DFT results

crystal & symmetry & case & functional & volume per atom [Å3/atom] & measured \\
\hline
Hf1 N8 Si5 & I-4 & - & PET-OMAD-S (machine-learned potential) & 10.5 & - \\
Ag1 Al4 Ni3 & P-4m2 & - & PBEsol & 13.2 & - \\
Al1 Ni12 P3 & P4/mmm & at 6 GPa & HISS & 10.0 & - \\
Al2 Ga1 P3 & Cc & - & HSE06 & 20.4 & - \\
Al2 Co1 Si2 & C2/m & - & MACE-MPA-0 (machine-learned potential) & 14.0 & - \\
S1 Se5 Sn8 Te2 & F222 & - & r2SCAN & 28.2 & - \\
In3AlP4 & R-3m & -3% uniaxial strain along [0001] & PET-OMat-S (machine-learned potential) & 19.6 & - \\
WC-type VC & - & - & HISS & 9.0 & VC (Fm-3m): volume 9.14 Å³/atom (diffraction) \\
Ag1 F5 Mg2 & Cmcm & -2% (001) biaxial strain & r²SCAN+D4 & 12.0 & - \\
Ag2CdZn3Ga2S8 & P1 & +3% uniaxial strain along [010] & SevenNet-0 (machine-learned potential) & 22.1 & - \\
Fe1 Pd2 Rh1 & P4/mmm & - & PET-OMat-S (machine-learned potential) & 14.3 & - \\
S & Pnnm & - & rev-vdW-DF2 & 25.3 & volume 26.05 Å³/atom (diffraction) \\
Hf2 N4 Ti1 Zr1 & C2/m & - & PBEsol & 11.1 & - \\
fluorite-type PtSn2 & Fm-3m & +0.75% biaxial strain in the (111) plane & PBEsol & 22.6 & unstrained PtSn2 (Fm-3m): volume 22.19 Å³/atom (diffraction) \\
B2 Mo1 V1 & Pm & - & r2SCAN & 9.7 & - \\
Pb3 Ti5 & P6_3/mcm & +1.2% [0001] uniaxial strain & r2SCAN & 20.1 & - \\
Bi1 Pd8 Sn2 & C2/m & - & SevenNet-0 (machine-learned potential) & 17.4 & - \\
C5H4N2O3S2 & P-1 & - & PET-MAD-S 1.6+D3(BJ) (machine-learned potential) & 10.9 & volume 11.38 Å³/atom (293 K, diffraction) \\
Pb5Hf3Ti2O15 & R3m & - & r2SCAN & 13.5 & - \\
MgCd2Zn3S6 & P3m1 & -1% biaxial strain in the (11-20) plane & r2SCAN & 21.7 & - \\
Ti8AsP3Sb4 & I4/mmm & - & HSE06 & 18.7 & - \\
1T-PtTe2 & - & +1% (0001) biaxial strain & LDA & 24.1 & unstrained PtTe2 (P-3m1): volume 24.43 Å³/atom (diffraction) \\
N-Nb2O5 & C2/m & -1.5% biaxial strain in the (100) plane & HSE06 & 13.8 & unstrained Nb2O5 (C2/c): volume 11.91 Å³/atom (diffraction) \\
Ag6 Ga1 Hg1 & P4/mmm & - & vdW-DF3-opt2 & 17.6 & - \\
Co2 Ni1 Ru1 & Cm & at 8 GPa & MACE-MPA-0 (machine-learned potential) & 11.4 & - \\
SrGe2I6 & C2/m & -1% biaxial strain in the (001) plane & LDA & 36.0 & - \\
NaLiZnS2 & P3m1 & -0.75% biaxial strain in the (0001) plane & PET-OMat-S (machine-learned potential) & 18.6 & - \\
Ga3 In1 P2 Sb2 & Cmm2 & -3% [100] uniaxial strain & N12 & 24.8 & - \\
Co5 Mn3 & Pmm2 & +4.5% (001) biaxial strain & MEAM (force field) & 11.8 & - \\
Ge1 Mg1 O3 & P4mm & - & MACE-MPA-0+D3(BJ) (machine-learned potential) & 11.2 & Ge1 Mg1 O3 (C2/c): volume 10.88 Å³/atom (293 K, diffraction) \\
BaTaO3 & Pm-3m & - & r2SCAN & 13.7 & - \\
Cr1 F6 Li2 Na1 & R-3 & - & WC & 11.2 & - \\